* LaMnOSb (No. 129), on the lattice of LaZnSbO: DFT (LDA) electronic density of states near the Fermi level (within about 0.2 eV) 0.786 states/eV per atom, spin polarization ratio near the Fermi energy -7.95 %, maximum site-projected spin moment 3.268 μ_B; vs expt.: LaMnOSb (P4/nmm): ordered moment = 3.45 μB (for Mn, at about 2 K, by neutron diffraction, on a powder)
* GaInSSe, 2D sheet: HSE06@PBE calculated lowest direct band-gap energy E_dir 2.364 eV
* GeSi₃Ti₄ (No. 47): DFT-PBE electronic density of states near the Fermi level (within about 0.4 eV) 0.638 states/eV per atom, ΔE vs. Fmmm order -2.785 meV per atom
* Li3La (Pm-3m): DFT-PBEsol (remark: without LO-TO splitting) top zone-centre optical mode 274 cm-1
* BiSbSeTe₂ (No. 160), -0.75% biaxial strain in the (0001) plane: PBE+D3(BJ) (remark: without LO-TO splitting) top zone-centre optical mode 173 cm-1
* InGaO3 (P63/mmc), +1.6% biaxial strain in the (0001) plane: PBE0@PBE calculated lowest direct band-gap energy E_dir 3.618 eV; vs expt.: unstrained InGaO3 (β-Ga2O3 type, C2/m): band gap = 3.3 eV (approximate)
* CdCr₃LaO₇ (No. 35): DFT-r2SCAN maximum site-projected spin moment 2.860 μ_B
* CuIn₂Sn₂ (No. 15): DFT-PBEsol cell volume per atom 23 Å³ per atom
* TaNbO5 (Pm), +1% uniaxial strain along [001]: DFT (LDA) cell volume per atom 13 Å³ per atom
* Zr2PtAg (P4/mmm): PET-OMat-S (machine-learned potential) heat of formation -0.5 eV/atom
* Cu₅In₃O₄ (No. 8), -1% biaxial strain in the (010) plane: DFT-PBEsol (remark: doubtful: the average over energy may be far from the value at the Fermi level itself, and can even change the other way) electronic density of states near the Fermi level (within about 0.4 eV) 0.200 states/eV per atom
* antifluorite Li2S (Fm-3m): SevenNet-l3i5 (machine-learned potential) cell volume per atom 16 Å³ per atom; vs expt.: volume = 15.62 Å³/atom (diffraction)
* Al₂SSe (No. 187): vdW-DF (remark: without LO-TO splitting) top zone-centre optical mode 465 cm-1
* Nb2WVO8 (Cmm2): DFT-r2SCAN electronic density of states near the Fermi level (within about 0.4 eV) 0.249 states/eV per atom, spin polarization ratio near the Fermi energy 27.51 %, maximum site-projected spin moment 1.995 μ_B
* Li2Nb4O11 (C2/m), at 3 GPa: rev-vdW-DF2 (remark: doubtful) directional harmonic mean hole mass ⟨1/mh*⟩⁻¹ 2.042 m₀
* BiGaIn₂Sb₂ (No. 8): PET-MAD-S 1.6 (machine-learned potential) heat of formation -0.2 eV/atom
* CaF2-type nickel disilicide: DFT-PBE electronic density of states near the Fermi level (within about 0.2 eV) 0.304 states/eV per atom, average Fermi velocity 6.867 10⁵ m/s, free-carrier plasma energy averaged over all directions 5.706 eV, ⟨ρλ⟩ (orientational average) 12.36 10⁻¹⁶ Ω m²; vs expt.: plasma energy = 4.6 eV
* Al₂CoTi (No. 139): SevenNet-0 (machine-learned potential) (remark: without LO-TO splitting) top zone-centre optical mode 314 cm-1
* N₂TaV (No. 164): DFT (LDA) calculated band gap 0.0 eV
* δ′-niobium nitride (No. 194), -2% biaxial strain in the (10-10) plane: DFT-PBEsol min. optical phonon freq. at Γ (imag. as negative) 178.8 cm-1
* HfO₈Sn₃ (No. 21): PBE0@PBE calculated lowest direct band-gap energy E_dir 5.022 eV
* AsBrCu₂ (No. 156), -3% uniaxial strain along [11-20]: DFT-PBEsol unit-cell parameter a 3.585 angstrom, lattice constant c 7.274 angstrom, theoretical density 5.940 g/cm³, average nearest-neighbor distance 2.326 angstrom, minimum distance from Cu to its nearest neighbors 2.250 angstrom, distance from Cu to its farthest first-shell neighbor 2.476 angstrom
* S₄Se₂Sn₃, 2D sheet, +1.5% uniaxial strain in its plane, at right angles to a shortest lattice vector: DFT-PBEsol directional harmonic mean hole mass ⟨1/mh*⟩⁻¹ 0.387 m₀, energy relative to the unstrained structure 1.627 meV per atom, in-plane uniaxial stress (+ tensile, − compressive) 0.979 N/m
* AgI₂In, 2D sheet, -0.8% uniaxial strain along a shortest lattice vector: DFT-PBE (remark: doubtful) directional harmonic mean hole mass ⟨1/mh*⟩⁻¹ 0.872 m₀
* ScZnTlC2 (P-4m2): DFT-PBE (remark: doubtful) electronic density of states near the Fermi level (within about 0.2 eV) 0.164 states/eV per atom
* Bi₂FeO₆Sc (No. 146), -2% biaxial strain in the (0001) plane: DFT-HSE06 calculated band gap 3.3 eV
* AuSbTe₂ (No. 160): PET-OMat-S (machine-learned potential) cell volume per atom 35 Å³ per atom
* NiPt (No. 166): DFT-PBEsol electronic density of states near the Fermi level (within about 0.2 eV) 1.470 states/eV per atom, average Fermi velocity 3.346 10⁵ m/s, spin polarization ratio near the Fermi energy -64.15 %, maximum site-projected spin moment 0.775 μ_B; vs expt.: Ni0.5Pt0.5 (alloy, Fm-3m): ordered moment = 0.28 μB (for Ni, magnetic diffuse neutron scattering)
* lanthanum vanadite (LaVO₃) (No. 221): PBEsol+U (remark: doubtful) spin polarization ratio near the Fermi energy 22.86 %, maximum site-projected spin moment 0.483 μ_B; vs expt.: LaVO3 (distorted perovskite, Pnma): ordered moment = 1.3 μB (for V, neutron scattering)
* MnSe (Fm-3m), at 3 GPa: DFT-PBE electronic density of states near the Fermi level (within about 0.2 eV) 0.616 states/eV per atom, average Fermi velocity 5.675 10⁵ m/s, spin polarization ratio near the Fermi energy -25.90 %, maximum site-projected spin moment 4.017 μ_B
* Sn₃Y (No. 225), at 2 GPa: DFT (LDA) cell volume per atom 25 Å³ per atom
* TaRuCoAl (P4mm), at 2 GPa: MACE-MPA-0 (machine-learned potential) min. optical phonon freq. at Γ (imag. as negative) 135.1 cm-1